DFT results

crystal; space group; case; functional; result; experimental value
monoclinic CuF2; P21/c; -; rVV10; spin moment per Cu atom 0.64 μ_B; ordered moment = 0.75 μB (monoclinic distorted rutile, for Cu, neutron powder diffraction)
inverse spinel cobalt gallate; Imma; -; B3LYP; ε(0) 11.0; CoGa2O4 (spinel, Fd-3m): static permittivity = 9.2 (single crystal, 0.2-9.2 GHz)
γ-Ni31Si12; -; -; vdW-DF3-opt2; ΔEf -0.49 eV per atom; formation enthalpy = -1850 kJ/mol
cubic Cs2KMnF6; -; -; r²SCAN; magnetization M 0.40 μ_B/atom; -
SrHI3O9; P2_1/c; at the r²SCAN equilibrium geometry; HSE06 with spin-orbit coupling; theoretical electronic band gap 4.53 eV; -
NaYTe4O10; P42/nbc; -; rev-vdW-DF2; ΔEf -1.67 eV per atom; -
chalcopyrite copper gallium selenide; I-42d; -; r²SCAN; "longitudinal elastic wave velocity 4.51 km s⁻¹; transverse sound velocity 2.41 km s⁻¹; Debye temp. 284 K"; Debye temperature = 275 K (chalcopyrite)
L12 FePd3; -; -; RPBE; magnetization M 1.08 μ_B/atom; saturation moment per atom = 1.1 μB (magnetic induction)